Computed values

Q: What does vdW-DF3-opt2 give for the (110) surface of SrCa2Al (space group P4/mmm) (8.0 Å film)?
A: The theoretical energy gap is 0.00 eV.

Task: estimate the PBEsol result for the (010) surface of double perovskite BiLuSr2O6 (film thickness 8.9 Å).
Answer: E_vac − E_VBM 5.61 eV

Task: estimate the r²SCAN result for PtAu2 (space group P-3m1).
Answer: a-axis length 2.851 Å, c-axis lattice parameter 7.121 Å, density 19.51 g/cm³, ⟨d_NN⟩ 2.851 Å and closest atom–atom distance 2.851 Å

Task: estimate the LDA result for 3R-silver indium oxide.
Answer: theoretical largest energy gap near the Fermi level 0.235 eV and theoretical energy separation between the highest filled and lowest empty states 0.235 eV
Experimentally, it has a band gap of 2.05 eV (3-layer polytype, powder, diffuse reflectance).

Task: estimate the SevenNet-0 (machine-learned potential) result for RhFeS4 (space group P2_1/c, No. 14).
Answer: bulk elastic modulus 126 GPa

Task: estimate the MACE-MPA-0 (machine-learned potential) result for the (11-20) surface of SrLi2Se2 (space group P-3m1, No. 164) (film thickness 8.6 Å).
Answer: E_surf 0.54 J/m^2

Q: What does PET-OMat-S+D3(BJ) (machine-learned potential) give for a substitutional Tl impurity at the In site (TlIn) (4-fold site) in brownmillerite barium indate (1/8 substitution)?
A: The ΔE_sub is 1.98 eV.

Q: What does r²SCAN give for MgLi2GeS4 (space group I-4, No. 82)?
A: The a-axis length is 5.627 Å and the c-axis lattice parameter is 10.57 Å.

Task: estimate the rVV10 result for a substitutional Te impurity at the Ta site (TeTa) (site 1 of 2) in 4Hb-tantalum disulfide (dopant: Te, 25%).
Answer: near-Fermi-level density of states (DOS, window half-width ≈ 0.4 eV) 0.510 states/eV per atom

Q: What does MACE-MPA-0 (machine-learned potential) give for GaZnAu2La (space group F222, No. 22)?
A: The G_VRH is 12.96 GPa, the Young's modulus E in the Hill approximation is 36.88 GPa, the Poisson's ratio (Voigt–Reuss–Hill average) is 0.423, the polycrystalline longitudinal sound velocity is 3.070 km s⁻¹, the v_t (polycrystal) is 1.120 km s⁻¹ and the Debye temperature from elastic wave velocities is 136.2 K.

Q: What does r2SCAN+SOC give for the (11-20) surface of Zr2S3 (space group R-3, No. 148) (film thickness 12.3 Å)?
A: The near-Fermi-level density of states (DOS, window half-width ≈ 0.2 eV) is 0.365 states/eV per atom.

Task: estimate the HSE06 result for DyAl2Si2 (space group P-3m1) (remark: not the ground state).
Answer: near-Fermi-level density of states (DOS, window half-width ≈ 0.2 eV) 0.288 states/eV per atom, spin polarisation near the Fermi level 10.78 % and largest atomic spin magnetic moment 5.066 μB

Q: What does TASK give for the (110) surface of CaLi2I4 (space group C2/m, No. 12) (film thickness 13.0 Å)?
A: The E_vac − E_VBM is 6.92 eV.

Q: What does SevenNet-0 (machine-learned potential) give for the (110) surface of Pb4SSe2Te (space group P4/mmm) (12.3 Å film)?
A: The E_surf is 0.09 J/m^2.

Task: estimate the r²SCAN result for a neutral vacant Zn site (Va_Zn) in Zn2Co5V (space group I4/mmm, No. 139) (supercell size: 32 atoms) (remark: doubtful).
Answer: near-Fermi-level density of states (DOS, window half-width ≈ 0.4 eV) 0.678 states/eV per atom, spin polarisation near the Fermi level -60.33 %, net spin magnetic moment per cell 23.15 μB and largest atomic spin magnetic moment 1.584 μB

Task: estimate the r²SCAN result for a substitutional Ga impurity at the Al site (GaAl) in Al4CuIrRu2 (space group P4/mmm, No. 123) (1/16 substitution).
Answer: near-Fermi-level density of states (DOS, window half-width ≈ 0.4 eV) 0.296 states/eV per atom